We ran r2SCAN on hexagonal NbTiN₂ (P6̄m2, no. 187) (remark: without LO-TO splitting) and found that its highest optical phonon frequency at Γ is 678 cm⁻¹.
We ran LDA on tetragonal Ag₂BC₂ (I4/mmm, no. 139) and found that its calculated energy gap is 0.00 eV.
When defect chalcopyrite HgIn₂Te₄ (I4̄, no. 82) is calculated with PBEsol, the second-order elastic constant C13 is 21.17 GPa, the second-order elastic constant C33 is 39.15 GPa, the second-order elastic constant C44 is 20.07 GPa, the ν_VRH is 0.270, the longitudinal acoustic velocity (polycrystalline average) is 2.649 km/s and the isotropic aggregate VS is 1.487 km/s.
When 6H-carborundum (P63mc starting geometry) is calculated with PBEsol, the formation energy per atom is -0.27 eV atom⁻¹. In the lab, it shows a formation enthalpy of -65.2 kJ/mol (6H, 298 K).
We ran PBEsol on rutile SnO2 (P42/mnm) (+1.5% biaxial strain in the (001) plane) (remark: without LO-TO splitting) and found that its highest optical phonon frequency at Γ is 708 cm⁻¹. When unstrained SnO2 (rutile (cassiterite), P42/mnm) is measured, the highest zone-centre phonon is 773 cm⁻¹ (Raman).
We ran PBEsol on rutile MgF2 (P42/mnm) (at 4 GPa) and found that its volume change is -3.715 %.
We ran PBEsol on griceite (lithium fluoride) and found that its Voigt–Reuss–Hill shear modulus is 53.83 GPa, its E_VRH is 130.2 GPa, its second-order elastic constant C11 is 132.9 GPa, its second-order elastic constant C12 is 45.40 GPa and its second-order elastic constant C44 is 61.82 GPa. When it is measured, the shear modulus is 49 GPa, the Young's modulus is 116 GPa (cubic, polycrystal, 293 K, isotropic average from single-crystal data), the C11 is 114.4 GPa (298 K, ultrasonic pulse superposition), the C12 is 48 GPa (single crystal) and the C44 is 63.6 GPa (single crystal, 298 K, adiabatic).
When α-Ta2C (P-3m1) (-2.4% biaxial strain in the (0001) plane) is calculated with r2SCAN, the lowest zone-center optical phonon frequency (negative if imaginary) is 126.5 cm⁻¹, the basal-plane ρe-ph at 300 K is 14.16 micro-ohm cm, the ρc (phonon-limited, 300 K) is 12.80 micro-ohm cm, the electron-phonon mass enhancement parameter λ is 0.197 and the mean free path le of conduction electrons at 300 K is 18.03 nm. As measured, unstrained Ta2C (P-3m1) has a resistivity of 49 μΩ cm (293 K).